According to DFT (r2SCAN), a neutral scandium-on-antimony antisite defect in ScK₂SbTe₄ (P2/m, monoclinic) (32-atom host supercell) has an average outward displacement of the defect's nearest neighbors of -0.090 Å and a max. displacement of host atoms of 0.104 Å.

According to r2SCAN+SOC, Pt₂CaB₂C (I4/mmm, tetragonal) has a density of states within about 0.4 eV of the Fermi energy of 0.160 states/eV per atom.

According to PET-OMat-S+D3(BJ) (machine-learned potential), ordered AlAs₀.₅Sb₀.₅ (P3m1, trigonal) (remark: without LO-TO splitting) has a top zone-centre optical mode of 368 cm⁻¹.

At the DFT (LDA) level, a (100) slab of Al₂Ti₂Hf (thickness ≈ 7 Å, indices referred to the ordered cell, Mg substituted for the outermost Al) (remark: doubtful) shows a density of states within about 0.2 eV of the Fermi energy of 1.452 states/eV per atom.

At the DFT (r2SCAN) level, phosphorus substituting for nitrogen (site 2 of 2) in Nb₇C₃N₄ (P6̄m2, hexagonal) (dopant: P, 25%) shows an a of 3.036 Å, a lattice constant c of 20.72 Å, an average nearest-neighbor distance at the 6-coordinate dopant site of 2.518 Å and a ΔV/V (per-atom volumes) of 6.136 %.

At the SCAN0 level, Ra4Mg4SbP3H4 (P3m1) (remark: doubtful: it includes the strain energy of another functional's geometry) shows an excess enthalpy over a mechanical mixture of P3m1 RaMgPH and P3m1 RaMgSbH of 8.206 meV/atom.

According to r2SCAN+D3(BJ), an atomically thin sheet of Ta₂MnS₆ (C2/m, monoclinic) (2-layer) has a net magnetization of 0.14 μB/atom.

At the DFT (r2SCAN) level, neutral interstitial scandium in Sc₃Si₅ (P31m, trigonal) (24-atom supercell, Sc-rich conditions) shows a defect formation energy of 1.82 eV.

According to DFT (r2SCAN), a neutral vacant aluminum site in AlTi₃N₂ MAX phase (48-atom host supercell) has a density of states within about 0.4 eV of the Fermi energy of 0.535 states/eV per atom.

At the DFT (r2SCAN) level, a (100)-oriented Fe₄NbB₂ surface (Cmmm, orthorhombic) (8.4 Å thick film) shows a net magnetization of 1.27 μB/atom.

At the HSE03 level, MoNi9Al2 (P4/mmm) shows a density of states within about 0.4 eV of the Fermi energy of 0.401 states/eV per atom.

At the DFT (PBEsol) level, silver substituting for palladium in Sn₃Au₂Pd (R3̄c, rhombohedral) (substituted fraction x = 1/4) shows a density of states within about 0.4 eV of the Fermi energy of 0.358 states/eV per atom.

According to DFT (r2SCAN), Sn₂Pr (Cmmm, orthorhombic) has a density of states within about 0.2 eV of the Fermi energy of 0.994 states/eV per atom, a spin polarisation near the Fermi level of 48.39 % and a largest local magnetic moment (spin contribution) of 2.227 μB.

According to rev-vdW-DF2, chlorine substituting for selenium (next to 1 Mo and 2 Ti) in NbMo₂TiSe₈ (Pmm2, orthorhombic) (substituted fraction x = 1/16) has a density of states within about 0.4 eV of the Fermi energy of 0.557 states/eV per atom.

At the HSEsol level, a sheet of PtTeSe4 (P-1) (2 layers) shows a theoretical direct band gap of 0.951 eV.

According to hybrid DFT (HSE06), Zr substituting for Ti (6-fold site) in Ti3Ni4Si4 (C2/m) (1 in 9) (remark: doubtful: it includes the strain energy of another functional's geometry) has an energy of substitution of -0.70 eV.

At the rMGGAC level, a neutral oxygen interstitial in Al₇P₅As₂ (R3m, rhombohedral) (56-atom host supercell) shows a theoretical largest gap near EF of 1.899 eV and a theoretical E_gap (HOMO-LUMO) of 1.899 eV.

At the DFT (LDA) level, the (001) surface of MoRu6Al5 (Immm) (6.3 Å film) (remark: doubtful: it includes the strain energy of another functional's geometry) shows a surface energy of 2.71 J/m2.

According to r2SCAN+rVV10, the (100) surface of scandium nickel borocarbide (ScNi₂B₂C) (I4/mmm, tetragonal) (8.4 Å thick film) has a work function of 4.45 eV.

At the DFT (PBEsol) level, Pb3Se2S (Cmcm) shows an arithmetic mean of the Voigt and Reuss shear moduli of 23.85 GPa, a VRH-averaged elastic modulus E of 62.27 GPa, a frequency of the highest optical mode at Γ in the computed cell of 184.4 cm⁻¹, an excess enthalpy over a mechanical mixture of P63/mmc PbS and P63/mmc PbSe of 4.912 meV/atom, a Poisson's ratio (Hill) of 0.306 and a vL (polycrystal) of 3.249 km s⁻¹.

According to DFT (r2SCAN), titanium monoselenide (TiSe) (Pnma, orthorhombic) has a cell volume per atom of 17.5 A^3/atom. In experiments on it, the volume is 17.56 Å³/atom (diffraction).

According to DFT (PBEsol), sulfur substituting for oxygen (3-fold site) in Ni₅O₈ (R3̄m, rhombohedral) (substituted fraction x = 1/16) (remark: doubtful) has a density of states within about 0.4 eV of the Fermi energy of 0.359 states/eV per atom, a total spin magnetic moment of the cell of 0.000 μB and a largest local magnetic moment (spin contribution) of 1.314 μB.

At the DFT (r2SCAN) level, a (100) slab of Zn₄CdMgO₆ (film thickness ca. 13 Å, Miller indices {001} referred to the underlying tetragonal lattice) shows a VBM depth below vacuum of 5.60 eV.

At the hybrid DFT (HSE06) level, cubic strontium stannate shows a vL (polycrystal) of 6.884 km s⁻¹, a polycrystalline transverse sound velocity of 3.975 km s⁻¹ and a Debye temperature derived from elastic moduli of 553.4 K.

According to DFT (PBEsol), HgPo (Fm-3m) has a B0 of 55 GPa.

At the DFT (r2SCAN) level, Ga₃CdPd₈ (P1, triclinic) shows a cell volume per atom of 15.2 A^3/atom.

According to MACE-MPA-0+D3(BJ) (machine-learned potential), Bi₄As₄Se₈Te₃S (Pm, monoclinic) has an arithmetic mean of the Voigt and Reuss shear moduli of 14.67 GPa, a VRH-averaged elastic modulus E of 38.35 GPa, a frequency of the highest optical mode at Γ in the computed cell of 246.7 cm⁻¹, an excess enthalpy over a mechanical mixture of R3̄m BiAsSe₂Te and R3̄m BiAsSe₂S of 6.056 meV/atom and a Poisson's ratio (Hill) of 0.307.

According to hybrid DFT (HSE06), tellurium substituting for chlorine in La₂CN₃Cl (Cmmm, orthorhombic) (substituted fraction x = 1/4) (remark: doubtful: the cells may be in different spin or electronic states, so their differences needn't come from the stated change) has a theoretical largest gap near EF of 2.165 eV and a theoretical E_gap (HOMO-LUMO) of 0.105 eV.

At the DFT (r2SCAN) level, a (010)-oriented Bi₃PtBa surface (Pmn2₁, orthorhombic) (6.5 Å thick film) shows a surface energy of 0.29 J/m2.

According to DFT (r2SCAN), Cs2ThI6 (Fm-3m) has a theoretical bandgap energy of 3.50 eV.

According to hybrid DFT (HSE06), a (112̄0)-oriented PtY₂Te surface (R3̄m, rhombohedral) (6.1 Å thick film) has a theoretical direct band gap of 0.178 eV.

According to DFT (PBEsol), a (112̄0)-oriented rhombohedral neodymium oxyfluoride surface (R3̄m, rhombohedral) (3.9 Å thick film) has a mean nearest-neighbour (NN) spacing of 2.217 Å, a vertical distance between the film's topmost and bottommost nuclei of 2.092 Å and a shortest interatomic distance d_min of 2.155 Å.